First-principles data

[DFT (r2SCAN)] Ti2Ir2RhPt3 (space group Fmmm): density ρ = 16.68 g/cm³, mean NN distance = 2.719 Å, a-axis length = 7.663 Å, lattice constant b = 7.720 Å, cell length c = 7.862 Å, average nearest-neighbor distance around Pt (CN = 12) = 2.740 Å
[hybrid DFT (HSE06)] MgAgSe2O6 (space group C2/m): E_f = -0.97 eV per atom
[DFT (PBEsol)] TaRuSb (space group F-43m): frequency of the lowest Γ-point optical mode (negative values denote imaginary frequencies) = 163.2 cm^-1, orientation-averaged phonon thermal conductivity at 300 K = 22.44 W/(m K), mean κ_lat of the monoisotopic crystal at T = 300 K = 22.77 W/(m K)
[optB88-vdW] YZrP2 (space group R-3m): mean density of states in a window of roughly ±0.2 eV centred on EF = 0.396 states/eV per atom, mean magnitude of the group velocity on the Fermi surface = 6.155 10⁵ m/s
[hybrid DFT (HSE06)] Zr3C2N (space group P-3m1): frequency of the lowest Γ-point optical mode (negative values denote imaginary frequencies) = 141.3 cm^-1
[PET-OMAD-S (machine-learned potential)] ordered SnS0.5Te0.5 (space group R-3m), on the lattice of Pb2STe (remark: without LO-TO splitting): maximum zone-center phonon frequency (no LO-TO splitting) = 191 cm^-1
[r2SCAN+rVV10] LaPdCuGa (space group R3m): E_f = -0.59 eV per atom
[HSE06+D3(BJ)] HfTi2Te6 (space group P-31m): mean density of states in a window of roughly ±0.2 eV centred on EF = 0.284 states/eV per atom
[hybrid DFT (HSE06)] Al2SnSe (space group I-42d), +2% biaxial strain in the (110) plane: calculated Eg = 1.32 eV
[DFT (PBEsol)] RhCuAs (space group F-43m): mean density of states in a window of roughly ±0.2 eV centred on EF = 0.644 states/eV per atom, mean magnitude of the group velocity on the Fermi surface = 6.028 10⁵ m/s, GH = 26.79 GPa, Young's modulus (Voigt–Reuss–Hill average) = 76.21 GPa, elastic stiffness constant C11 = 181.5 GPa, elastic stiffness constant C12 = 154.9 GPa
[MS-PBEl] WTiC2 (space group Amm2) (remark: doubtful: it includes the strain energy of another functional's geometry): E_f = -0.12 eV per atom
[MS-PBEl] ZnCu3 (space group Fm-3m): mean atomic volume = 11.9 Å³ per atom
[DFT (r2SCAN)] χ-WCo3, -1% biaxial strain in the (0001) plane: mean atomic volume = 11.2 Å³ per atom; vs lab value: unstrained WCo3 (P63/mmc): volume 11.69 Å³/atom (diffraction)
[rVV10] PdNiTe4 (space group P2/m): elastic Debye temperature θD = 201.8 K
[PBEsol+DMFT] ZrNbSe4 (space group I-4m2): largest paramagnetic-state d-shell local moment at long times = 0.175 μB, highest instantaneous on-site magnetic moment of the d electrons = 1.720 μB, quasiparticle mass enhancement 1/Z = 1.102
[BLYP] NaIBr2 (space group C2/m): mean atomic volume = 42.1 Å³ per atom
[DFT (r2SCAN)] Hf2TiN3 (space group Immm): mean density of states in a window of roughly ±0.2 eV centred on EF = 0.375 states/eV per atom
[HISS] In4GaN5 (space group C2/m): calculated Eg = 2.25 eV; vs lab value: Ga0.2In0.8N (alloy, P63mc): band gap 0.98 eV (film, 10 K, photoluminescence)
[rSCAN] TiOs2Sn (space group Fm-3m): E_f = -0.34 eV per atom
[PET-OMAD-S (machine-learned potential)] In3Al2N2P3 (space group R3m), +1.2% uniaxial strain along [1-100]: strain energy = 0.924 meV atom⁻¹, uniaxial stress (tension positive) = 1.283 GPa
[DFT (PBEsol)] Ti4Ga3Hg (space group I4/mmm), on the lattice of Ti4Cu3Hg: frequency of the lowest Γ-point optical mode (negative values denote imaginary frequencies) = 103.1 cm^-1
[DFT (PBEsol)] RuCoNiAl3 (space group P4mm), -2% biaxial strain in the (110) plane: calculated Eg = 0.00 eV
[DFT (PBEsol)] Au3TaTe4 (space group P-43m): elastic stiffness constant C44 = 15.76 GPa, νH = 0.264, longitudinal sound velocity vl (polycrystalline) = 2.426 km/s, isotropic aggregate VS = 1.375 km/s, elastic Debye temperature θD = 146.9 K
[DFT (r2SCAN)] WRu3 (space group P63/mmc): density ρ = 14.40 g/cm³, mean NN distance = 2.683 Å, a-axis length = 5.468 Å, cell length c = 4.339 Å, average distance from the W site to its 12 nearest neighbors = 2.709 Å
[SOGGA] MgRuGa (space group Pmmm): mean atomic volume = 17.8 Å³ per atom
[hybrid DFT (HSE06)] baddeleyite-type TiO2 (space group P2_1/c), +3% biaxial strain in the (001) plane (remark: doubtful: it relaxed to a cell whose proportions differ from the given one's by over 8%): mean atomic volume = 10.6 Å³ per atom; vs lab value: unstrained TiO2 (P21/c): volume 8.68 Å³/atom (diffraction)
[PET-MAD-S 1.6 (machine-learned potential)] BAl4As4Sb (space group I-4m2) (remark: without LO-TO splitting): maximum zone-center phonon frequency (no LO-TO splitting) = 563 cm^-1
[hybrid DFT (HSE06)] RuPt (space group P4/mmm): frequency of the lowest Γ-point optical mode (negative values denote imaginary frequencies) = 163.4 cm^-1
[MS0] Au2In2S3Se (space group C2) (remark: doubtful: it includes the strain energy of another functional's geometry): E_f = -0.32 eV per atom
[TM] Zr4Te4SSe3 (space group Cm): mean density of states in a window of roughly ±0.4 eV centred on EF = 0.225 states/eV per atom
[PET-OMat-S (machine-learned potential)] Ca2MgNAs (space group P4/mmm): GH = 52.82 GPa, Young's modulus (Voigt–Reuss–Hill average) = 125.1 GPa, elastic stiffness constant C11 = 138.1 GPa, elastic stiffness constant C12 = 16.55 GPa, elastic stiffness constant C13 = 36.86 GPa, elastic stiffness constant C33 = 139.6 GPa
[DFT (PBEsol)] ordered RuGa0.5Al0.5 (space group P4/mmm): mean atomic volume = 13.3 Å³ per atom